Computed values

Q: What does DFT-r2SCAN give for ZrPt9In2 [No. 123]?
A: The volume per atom is 16 Å^3/atom.

Task: estimate the DFT-r2SCAN result for Ba2Pd4ZnGe3 [P-4m2].
Answer: absolute value of the nuclear quadrupole coupling constant of zinc 11.8 MHz and highest Zn NQR frequency 3.54 MHz

Task: estimate the DFT-r2SCAN result for MoMn3Pd12 [No. 123].
Answer: density of states at the Fermi level 0.62 per eV per atom

Task: estimate the r2SCAN+U result for Bi2MgVO6 [No. 14].
Answer: magnitude of the spin contribution to the vanadium magnetic moment in the presence of SOC 0.81 μB and net spin moment μS from a spin-orbit calculation 0.99 μB per formula unit

Q: What does DFT-r2SCAN give for TiZnGa [No. 187]?
A: The E_f is -0.4 eV atom⁻¹.

Q: What does DFT-r2SCAN give for TmCd2 [No. 191]?
A: The Bader partial charge averaged over Tm sites is 1.43 e and the Bader partial charge averaged over Cd sites is -0.71 e.

Q: What does DFT-r2SCAN give for Sr3Al2Si3 [No. 63]?
A: The Sr-4d N(EF) per eV per Sr atom is 0.46, the Al-3p N(EF) per eV per Al atom is 0.37 and the Si-3p N(EF) per eV per Si atom is 0.29.

Q: What does DFT-r2SCAN give for Cs3Cu2HgF9 [No. 164]?
A: The nearest-neighbour bond length d(Cu–F) is 2.04 angstrom, the nearest-neighbour bond length d(Hg–F) is 2.34 angstrom and the nearest-neighbour bond length d(Cs–F) is 3.01 angstrom.

Q: What does DFT-HSE06 give for Cs2NaEuBr6 [No. 225]?
A: The calculated energy band gap is 1.6 eV.

Q: What does DFT-r2SCAN give for SrIrAlSi2 [No. 119]?
A: The Re(ε) at 633 nm is 3.9 and the ε2 at 633 nm is 20.

Task: estimate the DFT-r2SCAN result for Sr2GaTcO6 [No. 225].
Answer: unscreened Drude plasma frequency ħω_p 2.07 eV, lowest bulk plasmon energy 1.00 eV, optical transparency window width ΔE above the plasmon 1.86 eV, solar absorptance at zero transmittance 80 %, VLT (10 nm film) 93 % and interband ε2 averaged over 800–2500 nm 0.18

Q: What does r2SCAN+U give for Np2BrF6 [No. 12]?
A: The 2p orbital population per F atom (occupied states) is 5.5 and the band center ε_2p − E_VBM of occupied F states is -5.11 eV.

Task: estimate the DFT-r2SCAN result for Sc2Pd4GeSi [No. 38].
Answer: worst-axis ρ0λ 31.7 ×10⁻¹⁶ Ω m²

Q: What does r2SCAN with spin–orbit coupling give for chalcopyrite MgGeP2?
A: The Eg (r2SCAN+SOC) is 1.73 eV.
Experimentally, MgGeP2 (sphalerite, F-43m) has a band gap of 2.0 eV.

Q: What does GW (G0W0@r2SCAN) give for β-V2O5 [No. 11]?
A: The calculated smallest direct gap is 3.13 eV, the Z_VBM is 0.71 and the Z_CBM is 0.71.
Measurements on V2O5 (Pmmn) find a smallest direct gap of 2.3 eV (powder, diffuse reflectance).

Task: estimate the DFT-HSE06 result for BaEu2V2O8 [No. 166].
Answer: calculated smallest direct gap 1.88 eV

Task: estimate the r2SCAN+U result for MgNiP2O7 [No. 14].
Answer: elastic stiffness constant C44 65.9 GPa, elastic stiffness constant C55 66.1 GPa, elastic stiffness constant C66 77.2 GPa, elastic stiffness constant C15 -16.7 GPa, elastic stiffness constant C25 -21.3 GPa and elastic stiffness constant C35 3.3 GPa

Q: What does r2SCAN with spin–orbit coupling give for AuAlSe2 [No. 84]?
A: The valence-band spin splitting is 0.00 meV, the coefficient α of the SOC-induced valence-band spin splitting is 0.00 eV Å, the magnitude of the conduction-band spin splitting is 0.00 meV and the coefficient α of the linear-in-k spin splitting in the conduction band is 0.00 eV Å.

Task: estimate the DFT-r2SCAN result for AgAu2Zn6 [No. 12].
Answer: Re(ε) at 633 nm -16 and ε2 at 633 nm 19

Q: What does DFT-r2SCAN give for NaEuP4O12 [No. 14]?
A: The net spin moment is 0.3 μB/atom.

Q: What does DFT-r2SCAN give for La2Zn2Si3 [No. 63]?
A: The E_f is -0.6 eV atom⁻¹.

Q: What does DFT-r2SCAN give for Sc2Ru3Sn5 [No. 217]?
A: The electric field gradient Vzz at Sc is 1.70 ×10²¹ V/m², the (Vxx − Vyy)/Vzz at the Sc site is 0.00, the absolute value of the nuclear quadrupole coupling constant of scandium is 9.07 MHz, the highest Sc NQR frequency is 1.94 MHz, the electric field gradient Vzz at Ru is 8.16 ×10²¹ V/m² and the (Vxx − Vyy)/Vzz at the Ru site is 0.02.

Q: What does r2SCAN+rVV10 give for Sr5CaBi4 [No. 12] (remark: metallic, and in good metals electrons carry most of the heat)?
A: The K/μ is 2.26, the longitudinal sound velocity vL is 2.79 km/s, the shear wave velocity is 1.47 km/s, the average elastic wave velocity vm is 1.65 km/s, the Debye temperature (ΘD) is 144 K and the amorphous limit of the lattice thermal conductivity is 0.27 W/m·K.

Task: estimate the r2SCAN+U result for NaFeZr2F11 [No. 12].
Answer: density 3.60 g/cm3

Q: What does DFT-r2SCAN give for RbBeInF6 [No. 11]?
A: The absolute value of the nuclear quadrupole coupling constant of beryllium is 0.170 MHz, the highest Be NQR frequency is 0.092 MHz, the electric field gradient Vzz at In is -4.76 ×10²¹ V/m², the (Vxx − Vyy)/Vzz at the In site is 0.37, the absolute value of the nuclear quadrupole coupling constant of indium is 88.9 MHz and the highest In NQR frequency is 14.7 MHz.

Q: What does r2SCAN+rVV10 give for Ba7SbSe5 [Cmcm]?
A: The 5p orbital population per Ba atom (occupied states) is 6.0, the occupied Ba 5p band center relative to the Fermi level is -14.33 eV, the 5s orbital population per Sb atom (occupied states) is 1.8, the occupied Sb 5s band center relative to the Fermi level is -8.49 eV, the 5p orbital population per Sb atom (occupied states) is 5.0 and the occupied Sb 5p band center relative to the Fermi level is -1.69 eV.

Q: What does DFT-r2SCAN give for BaCu2SnGe [No. 129]?
A: The volume per atom is 22 Å^3/atom.

Q: What does DFT-HSE06 give for Tb(CH3ON)2(HCO2)3 [No. 5] (remark: 4f levels left out)?
A: The calculated energy band gap is 6.5 eV.

Q: What does DFT-r2SCAN give for Y2RuSi2 [C2/m]?
A: The ħω_p is 2.14 eV, the Fermi velocity vF (rms) is 2.58 ×10⁵ m/s, the product of electrical resistivity ρ and carrier mean free path λ is 31.0 ×10⁻¹⁶ Ω m², the lowest plasma frequency ωp is 1.77 eV, the maximum plasma frequency is 2.34 eV and the ρλ along the most favorable axis is 25.4 ×10⁻¹⁶ Ω m².

Task: estimate the DFT-r2SCAN result for VRuB3 [No. 63].
Answer: volume per atom 9 Å^3/atom

Task: estimate the DFT-r2SCAN result for MnGeS3 [P21/c].
Answer: mean Mn spin magnetic moment including the spin polarization it induces 4.89 μB

Task: estimate the DFT-r2SCAN result for Pd9AuSb2 [No. 123].
Answer: volume per atom 16 Å^3/atom